Simulation summary

RbRuS2O8 (space group C2/m) | r2SCAN meta-GGA | electron density of states mass 20 m_e | effective density of conduction states at 300 K 2.3e+21 per cm³ | distance to the next conduction band of its spin 1.20 eV | hole mass 8.4 m_e | hole density of states mass 8.5 m_e | effective density of valence states at 300 K 6.3e+20 per cm³
ZnV2O6 (space group P-1) | r2SCAN meta-GGA | gap slope with pressure 5.6 meV/GPa | theoretical gap slope with log volume -0.51 eV | theoretical least direct gap slope with log volume 1.71 eV | hydrostatic bulk modulus 90.0 GPa; vs observed: ZnV2O6 (monoclinic ambient phase, C2/m): bulk modulus = 129 GPa (300 K, high-pressure synchrotron powder XRD)
Y4Ru2Au intermetallic (space group R-3m), ruthenium-99 Mössbauer spectra | r2SCAN meta-GGA | isomer shift against Ru metal (Ru) 0.16 mm/s | quadrupole coupling (Ru) 0.03 mm/s | field gradient Vzz (Ru) 0.42 ×10²¹ V/m² | field gradient's asymmetry (Ru) 0.00
Ca8GaSn2 intermetallic (space group C2/m) | r2SCAN meta-GGA | resistivity times mean free path along worst axis 66.2 ×10⁻¹⁶ Ω m² | spin polarisation of current 21 %
Na3Zn2AuO6 (sodium zinc gold oxide) (space group C2/m) | r2SCAN shifted to the HSE06 gap | refractive index at long wavelengths 2.16 | electronic permittivity 4.67 | refractive index at 589 nm 2.27 | birefringence at long wavelengths 0.204 | birefringence at 589 nm 0.256 | Abbe number 13
C22H24N4NiO8 (space group P-1) | r2SCAN+rVV10 shifted to the HSE06 gap | refractive index at long wavelengths 1.77 | electronic permittivity 3.14 | refractive index at 589 nm 1.82 | birefringence at long wavelengths 0.335 | birefringence at 589 nm 0.391 | Abbe number 20
Ca2YTcO6 (calcium yttrium technetium oxide) (space group P2_1/c) | r2SCAN meta-GGA | magnetisation 0.18 T
Ba2HfAs3 (barium hafnium arsenide) (space group Cmcm) | r2SCAN+rVV10 | shear modulus 23.9 GPa | Young's modulus 61.2 GPa | Poisson ratio 0.28 | density 6.26 g/cm³ | hydrostatic bulk modulus 45.8 GPa | universal anisotropy index 0.63
GdPtAl intermetallic (space group Pnma) | r2SCAN meta-GGA | shear modulus 38.4 GPa | Young's modulus 104 GPa | Poisson ratio 0.35 | density 10.5 g/cm³ | hydrostatic bulk modulus 117 GPa | universal anisotropy index 0.53
SrAg2Si2 (space group P4/nmm) | r2SCAN meta-GGA | interband ε2 (3 eV) 7.5 | interband ε2 (5 eV) 7.0
Pb2YTaO6 (space group C2/m) | r2SCAN shifted to the HSE06 gap | onset of direct absorption at 1 per μm 3.32 eV | theoretical onset above band gap 0.26 eV | onset of direct absorption at 10 per μm 4.43 eV | direct absorption at 589 nm 0.00 per μm | efficiency of an ideal solar cell 0.5 μm thick by direct absorption 1.8 %
K3Na3SnBr8 (potassium sodium tin bromide) (space group R-3m) | r2SCAN+rVV10 | electron mass (in the ab plane) 0.56 m_e | electron mass (along c) 3.0 m_e
MgRh2Sb (space group I4/mmm) | r2SCAN meta-GGA | field gradient Vzz (Sb) -4.01 ×10²¹ V/m² | field gradient's asymmetry (Sb) 0.00 | quadrupole coupling size (Sb) 52.6 MHz | highest NQR line (Sb) 15.8 MHz
MgIn2Se4 (space group R-3m) | r2SCAN+rVV10 | shear modulus 15.6 GPa | Young's modulus 40.7 GPa | Poisson ratio 0.30 | density 4.98 g/cm³ | hydrostatic bulk modulus 33.0 GPa | universal anisotropy index 1.0
V6Mo5Sn intermetallic (space group Immm) | r2SCAN meta-GGA | mean Bader basin volume (V) 11.0 Å³ | mean Bader basin volume (Mo) 18.1 Å³ | mean Bader basin volume (Sn) 20.2 Å³
RhIr2Sn4 (space group R-3m) | r2SCAN meta-GGA | formation energy -0.30 eV/atom
ScNb2Ga2 (space group P4/mbm) | r2SCAN meta-GGA | states at the Fermi level 0.66 per eV per atom
Sr4F9 (strontium fluoride) (space group I4/mmm) | r2SCAN meta-GGA | net magnetic moment 0.08 μB/atom
C20H17N3 (space group P21) | r2SCAN+rVV10 | distance to the next valence band 0.24 eV
Ni2Au2In intermetallic (space group Imma) | r2SCAN meta-GGA | mean Bader basin volume (Ni) 11.6 Å³ | mean Bader basin volume (Au) 19.7 Å³ | mean Bader basin volume (In) 15.8 Å³
La2MnRh4Ge3 (lanthanum manganese rhodium germanide) (space group P-4m2) | r2SCAN meta-GGA | mean Bader basin volume (La) 20.8 Å³ | mean Bader basin volume (Mn) 12.9 Å³ | mean Bader basin volume (Rh) 20.3 Å³ | mean Bader basin volume (Ge) 16.7 Å³
V5Ga2Si (vanadium gallium silicide) (space group I4/mcm) | r2SCAN meta-GGA | largest spin moment within a sphere 1.52 μB
Eu3K9Si12O32F2 (space group P-1) | r2SCAN meta-GGA | mean Bader basin volume (K) 20.6 Å³ | mean Bader basin volume (Eu) 15.4 Å³ | mean Bader basin volume (Si) 2.8 Å³ | mean Bader basin volume (O) 17.5 Å³ | mean Bader basin volume (F) 20.5 Å³
C12H10Cl2N2Zn (space group P-1) | r2SCAN+rVV10 | nearest neighbours (H–C) 1.08 Å | nearest neighbours (N–C) 1.29 Å | nearest neighbours (N–Zn) 2.04 Å | nearest neighbours (Zn–Cl) 2.19 Å